Simulation summary

Crystal & Symmetry & Case & Method & Remark & Result & measured \\
\hline
X2-Y₂SiO₅ & C2/c & - & revPBE & - & lattice constant a 14.570 Å; lattice constant b 6.868 Å; lattice constant c 10.622 Å; cell angle β 122.00 degrees & a = 14.406, b = 6.728, c = 10.421 Å (diffraction, on the paper's own axes) \\
Rh2S3 & Pbcn & - & AM05 & - & theoretical band gap 0.2 eV & band gap 0.8 eV (orthorhombic, thermal gap) \\
B20 CoSi & P2₁3 & - & r²SCAN+D4 & - & isotropic shear modulus 137 GPa; isotropic Young's modulus 348 GPa; isotropic Poisson's ratio 0.272; elastic constant C11 432 GPa; elastic constant C12 164 GPa; elastic constant C13 164 GPa & C11 345.3 GPa (single crystal, 300 K), C12 131.3 GPa (single crystal, 300 K) \\
Eu₂W₃O₁₂ & C2/c & - & LDA & - & formation energy -2.7 eV per atom & - \\
rock salt NaBr & - & - & BLYP & without LO-TO splitting & highest zone-center phonon frequency 106 cm⁻¹ & NaBr (Fm-3m): highest zone-centre phonon 135 cm⁻¹ (film, far-infrared transmission) \\
Li₂ZnGe & F4̄3m & - & optB86b-vdW & - & volume 14 Å³ per atom & volume 14.28 Å³/atom (diffraction) \\
MgCu2-type HfMo₂ & - & - & PBE+D3 & - & volume 18 Å³ per atom & volume 17.90 Å³/atom (diffraction) \\
BN & F-43m & - & PBE+D3 & - & highest phonon at Γ with LO-TO splitting 1280 cm⁻¹; LO phonon at Γ 1280 cm⁻¹ & zone-centre LO phonon 1305 cm⁻¹ (cubic, zero-pressure intercept of linear pressure fit, Raman spectroscopy) \\
LiGaO2 & Pna21 & - & revPBE & - & formation energy -1.9 eV per atom & - \\
HoNiSb & F-43m & on the r2SCAN structure & r²SCAN0 & 4f levels left out & theoretical band gap 1.1 eV & band gap 0.15 eV (thermal activation gap) \\
cubic Mg₂Si & - & - & HSE & - & theoretical band gap 0.6 eV & band gap 0.77 eV (antifluorite, 0 K) \\
IrSe₂ & Pnma & - & HSE & - & volume 19 Å³ per atom & volume 19.35 Å³/atom (diffraction) \\
YFe₃ & R3̄m & - & PBE+D3 & - & volume 15 Å³ per atom & - \\
half-Heusler LaPdBi & - & - & LDA & - & elastic constant C33 154 GPa; elastic constant C44 32.2 GPa; elastic constant C66 32.2 GPa & - \\
scheelite-type CaMoO₄ & I4₁/a & - & LDA & - & bulk modulus 95 GPa & bulk modulus 81 GPa (powellite, single crystal, 298 K, adiabatic) \\
tetragonal TlSe & I4/mcm & - & r²SCAN & - & lattice constant c 7.087 Å & a = 8.02, c = 7 Å \\
chalcopyrite AgAlS₂ & - & - & optB88-vdW & - & lattice constant a 5.749 Å; lattice constant c 10.407 Å & a = 5.695, c = 10.26 Å (chalcopyrite) \\
TlCr₅Se₈ & C2/m & - & r²SCAN0 & - & theoretical band gap 1.7 eV & - \\
BiTaO4 & Pnna & - & GGA-PBEsol & - & volume 14 Å³ per atom & volume 13.72 Å³/atom (diffraction) \\
double perovskite Cs₂NaFeCl₆ & - & on the r2SCAN+U+rVV10 structure & HLE17 & - & theoretical band gap 1.6 eV & band gap 2.48 eV (cubic ordered double perovskite, single crystal, 90 K, optical absorption) \\
honeycomb Na₂IrO₃ & - & - & revPBE+D3 & - & formation energy -1.2 eV per atom & - \\
K₂CuGa₃Se₆ & C2/c & - & r²SCAN0 & - & volume 26 Å³ per atom & volume 26.18 Å³/atom (293 K, diffraction) \\
B20 MnSi & P213 & - & B3LYP & - & theoretical band gap 0.0 eV & band gap 0 eV (a metal, no gap) \\
xenotime YPO4 & I41/amd & on the r2SCAN structure & PBE0 & - & theoretical band gap 8.6 eV & optical gap 8.55 eV (powder, 7 K, exciton peak in VUV luminescence excitation spectrum) \\
tetragonal CeVO₄ & I4₁/amd & - & GGA-PBEsol & - & bulk modulus 122 GPa & bulk modulus 125 GPa (zircon, powder, 300 K, high-pressure synchrotron XRD) \\
FeOCl & Pmmn & - & r²SCAN+U+rVV10 & - & volume 16 Å³ per atom & volume 16.47 Å³/atom (diffraction) \\
PdCrO2 & R-3m & - & r²SCAN0 & - & formation energy -1.8 eV per atom & - \\
Li2O & Fm-3m & - & r²SCAN & - & theoretical band gap 5.8 eV & band gap 8.0 eV (single crystal) \\
RbBO₂ & R3̄c & - & vdW-DF2 & - & volume 17 Å³ per atom & volume 16.12 Å³/atom (293 K, diffraction) \\
Ru2Ge3 & P-4c2 & - & PBE+D3 & - & theoretical band gap 0.3 eV & band gap 0.34 eV (tetragonal high-temperature phase, high-temperature phase, gap derived from resistivity, resistivity vs temperature) \\
CrB-type ScSi & Cmcm & - & LDA & - & volume 17 Å³ per atom & - \\
rock salt VN & Fm3̄m & - & GGA-PBE & - & isotropic shear modulus 156 GPa; isotropic Young's modulus 402 GPa; isotropic Poisson's ratio 0.289; elastic constant C11 608 GPa; elastic constant C12 172 GPa; elastic constant C13 172 GPa & shear modulus 142 GPa (NaCl type), Young's modulus 380 GPa (cubic, 298 K); VN (Fm-3m): Poisson's ratio 0.256 (film, VRH average of measured elastic constants); VN (cubic, Fm-3m): C11 537 GPa (epitaxial single-crystal film on MgO(001), 2.6 um thick, SAW velocity directional variation), C12 121 GPa (epitaxial single-crystal film on MgO(001), 1.2 um thick, SAW velocity directional variation) \\